Pd2NiCoGe2Si2 (space group Pm) was studied in GGA-PBEsol, where its average volume per atom equals 14.1 Å3/atom.

Within r²SCAN, PbSnSi4C5Ge (space group Cm) is found to have a mass per unit volume of 5.708 g cm⁻³, an avg. NN distance r_NN of 1.981 Å, a lattice constant a of 17.42 Å, a unit-cell edge length b of 3.367 Å, a length of lattice vector c of 6.005 Å and a cell angle beta (conventional cell) of 109.4 degrees.

Within GFN1-xTB (tight binding), NbWSSe3 (space group P3m1) (remark: doubtful: it relaxed to a cell whose proportions differ from the given one's by over 8%) is found to have a DOS near E_F (about ±0.4 eV) of 0.593 states/eV per atom.

γ-Si3N4 (space group Fd-3m) was studied in PBE+D2 (remark: doubtful: it includes the strain energy of another functional's geometry), where its E_f equals -1.10 eV per atom. When it is measured, the formation enthalpy is -1.149 eV/atom (powder, oxide melt drop solution calorimetry).